Simulation summary

chalcopyrite silver thiogallate (space group I-42d) (biaxially strained by -1.6% in the (110) plane) was studied in HSE06, where its cell volume per atom equals 21.3 A^3/atom. Experiment gives unstrained AgGaS2 (I-42d) a volume of 21.15 Å³/atom (diffraction).
Within HSE06, Ag2YGaGeO6 (space group C2) (at a pressure of 6 GPa) is found to have a cell volume per atom of 13.2 A^3/atom.
Zn2Cd2SSeTe2 (space group Amm2) (-0.8% biaxial strain in the (001) plane) was studied in PBEsol, where its direction-averaged hole mass mh (harmonic mean) equals 0.147 m0, its strain energy equals 0.734 meV per atom and its half-trace of the in-plane stress tensor (compression negative) equals -0.463 GPa.
sulphur dioxide (space group Aea2) (at a pressure of 2 GPa) was studied in PBEsol+D3, where its conduction-band effective mass equals 1.48 m0.
Within HSE06, Ba2VO3H (space group Immm) is found to have a length of lattice vector a of 3.877 Å, a b lattice parameter of 4.011 Å, a c-axis lattice parameter of 13.37 Å, a crystallographic density Dx of 5.985 g/cc, an average nearest-neighbor distance of 2.193 Å and a distance from vanadium to the closest atom in its first coordination shell of 1.938 Å.
CdPb2SnS4 (space group C2/m) (same cell size and shape as MgPb2SnS4) was studied in HSE06, where its calculated bandgap equals 0.73 eV.
radium oxide (space group Fm-3m) was studied in HSEsol, where its calculated lowest direct bandgap equals 2.872 eV, its Voigt–Reuss–Hill shear modulus equals 34.35 GPa, its E_VRH equals 89.39 GPa, its c11 equals 128.1 GPa, its c12 equals 48.23 GPa and its c44 equals 31.06 GPa.
Mn3Ge (space group Pm-3m) (magnetic configuration: parallel) was studied in OFR2, where its density of states within about 0.2 eV of the Fermi energy equals 1.058 states/eV per atom, its mean magnitude of the group velocity on the Fermi surface equals 2.044 10⁵ m/s, its degree of spin polarisation around EF equals 40.82 % and its highest spin moment of any atom equals 1.863 μ_B. Measurements on Mn3Ge (P63/mmc) find an ordered moment of 2.2 μB (for Mn, give or take 0.1, at 10 K, by polarised neutron diffraction, on a single crystal).